V3C4 (Immm) was studied in r²SCAN+D3(BJ)-ATM, where its density of states within about 0.2 eV of the Fermi level equals 0.545 states/eV per atom.
TiNbRu3Ga (Amm2) (+3% uniaxial strain along [001]) was studied in r²SCAN+D3(BJ)-ATM, where its volume equals 14.6 Å³ per atom.
InGa3As4 (Pmm2) was studied in DFT (PBEsol), where its volume equals 23.9 Å³ per atom.
Within PET-MAD-S 1.6 (machine-learned potential), BaAu2TiTe4 (I222) (remark: doubtful: it relaxed to a cell whose proportions differ from the given one's by over 8%; without LO-TO splitting) is found to have a highest zone-center phonon of 274 cm⁻¹.
Rb2CdF2I2 (I4/mmm) (-1.5% biaxial strain in the (001) plane, other dimensions held) was studied in CAM-B3LYP, where its computed band gap equals 6.38 eV.
Within DFT (PBEsol), MgZnHg4Se4Te2 (Cm) is found to have a shear modulus (Hill average) of 14.92 GPa, a Young's modulus (Hill average) of 40.57 GPa, a highest zone-centre vibration of the computed cell of 258.2 cm⁻¹, an energy of mixing from MgZn5Se4Te2 and MgHg5Se4Te2 in the P31m structure of -1.405 meV/atom, a Poisson's ratio (Hill average) of 0.359 and a longitudinal speed of sound in a polycrystal of 3.121 km/s.
Within r²SCAN+D3(BJ), Sr2SbSnP (P21/m) (on the lattice of Sr2SbSnAs) is found to have a computed band gap of 0.52 eV.
Within DFT-LDA, Mg2AsN3 (Cmc21) is found to have an electron effective mass of 0.29 electron masses.
Measurements on unstrained Mn2CoGa (F-43m) find a saturation moment per atom of 0.495 μB (polycrystal, 5 K, SQUID). Within AM05, Mn2CoGa (P4mm) (on the lattice of Mn2CoAl) (remark: doubtful) is found to have a magnetic moment of 0.55 μB per atom.
ordered InP0.25As0.25Sb0.5 (Amm2) was studied in PET-MAD-S 1.6 (machine-learned potential), where its lowest optical phonon at the zone centre (negative if imaginary) equals 36.56 cm⁻¹.
Ag2CdGeSe3Te (Cm) (+1.6% biaxial strain in the (010) plane) was studied in vdW-DF2, where its energy relative to the unstrained cell equals 2.777 meV/atom and its mean in-plane stress, positive in tension equals 0.884 GPa.
ordered TiNbSe0.5S0.5 (Imma) was studied in BEEF-vdW, where its volume equals 18.7 Å³ per atom.
RhAu (I41/amd) was studied in r2SCAN meta-GGA, where its density equals 15.87 g/cm³, its mean distance to the nearest neighbour equals 2.796 Å, its lattice constant a equals 3.954 Å, its lattice constant c equals 8.026 Å and its mean distance from the Au site to its 12 nearest neighbours equals 2.810 Å.
MgLaAuGa (F-43m) was studied in DFT (PBEsol) (remark: without LO-TO splitting), where its highest zone-center phonon equals 187 cm⁻¹.
In experiments on Mg2La (Fd-3m), the volume is 28.49 Å³/atom (295 K, diffraction). Mg2La (Fd-3m) was studied in SevenNet-l3i5 (machine-learned potential), where its volume equals 28.1 Å³ per atom.
Within GFN1-xTB (tight binding), Al5NP4 (Imm2) (remark: without LO-TO splitting) is found to have a highest zone-center phonon of 471 cm⁻¹.
ordered Hg0.75Zn0.25Se (R3m) (-1% biaxial strain in the (11-20) plane) was studied in MACE-MPA-0 (machine-learned potential), where its volume equals 28.8 Å³ per atom.
Within PET-OMat-S (machine-learned potential), YPd2Al3 (P6/mmm) (+3% biaxial strain in the (10-10) plane, other dimensions held) is found to have a lowest optical phonon at the zone centre (negative if imaginary) of 94.95 cm⁻¹.
Within MS0, Sc3As2S (P-3m1) (+3.6% biaxial strain in the (0001) plane, other dimensions held) is found to have a density of states within about 0.2 eV of the Fermi level of 0.313 states/eV per atom, an energy relative to the unstrained cell of 28.65 meV/atom and a mean in-plane stress, positive in tension of 6.745 GPa.
Within DFT (PBEsol), HfNbPd (P4/nmm) is found to have a density of states within about 0.2 eV of the Fermi level of 0.733 states/eV per atom, a shear modulus (Hill average) of 56.63 GPa, a Young's modulus (Hill average) of 152.1 GPa, an elastic constant C11 of 225.5 GPa, an elastic constant C12 of 120.7 GPa and an elastic constant C13 of 125.0 GPa.
Sr3MgAg2 (P4/mmm) was studied in DFT (PBEsol), where its formation energy equals -0.16 eV per atom.
In2Ga3Al2Sb7 (R3m) was studied in HSE06 hybrid DFT, where its computed smallest direct gap equals 0.437 eV.
ordered Hg0.5Zn0.5O (C222) was studied in r2SCAN meta-GGA, where its volume equals 14.4 Å³ per atom.
WMoCrC3 (P-6) was studied in HISS, where its computed band gap equals 0.00 eV.
Within DFT-LDA, TiMo2TaSi4 (Pmm2) (-1.5% uniaxial strain along [010]) is found to have a density of states within about 0.2 eV of the Fermi level of 0.502 states/eV per atom.
Within r2SCAN meta-GGA, ZrTi2InB (P4/mmm) is found to have a formation energy of -0.47 eV per atom.
ordered Cs0.5K0.5CuCdS2 (Cmm2) was studied in r2SCAN meta-GGA, where its formation energy equals -0.87 eV per atom.
ordered CaHf0.5Zr0.5Sb0.5P1.5 (Pm) was studied in DFT (PBEsol), where its lowest optical phonon at the zone centre (negative if imaginary) equals 82.96 cm⁻¹.
Co2MnNiB2 (Fmm2) was studied in MN15-L (remark: doubtful), where its magnetic moment equals 0.22 μB per atom.
MgCN2 (magnesium carbodiimide) (P63/mmc) was studied in r2SCAN meta-GGA, where its computed band gap equals 4.13 eV.
Within HSE06 hybrid DFT, SrGaScS4 (P4/nbm) is found to have an elastic constant C13 of 15.91 GPa, an elastic constant C33 of 118.7 GPa, an elastic constant C44 of 11.99 GPa, a Poisson's ratio (Hill average) of 0.286, a longitudinal speed of sound in a polycrystal of 4.253 km/s and a transverse speed of sound in a polycrystal of 2.327 km/s.
Measurements on unstrained BaO (Fm-3m) find a static permittivity of 34 (at 248 and 333 K, 600 MHz). rocksalt baria (Fm-3m) (+1.2% biaxial strain in the (001) plane) was studied in DFT-LDA, where its static dielectric constant equals 113.0.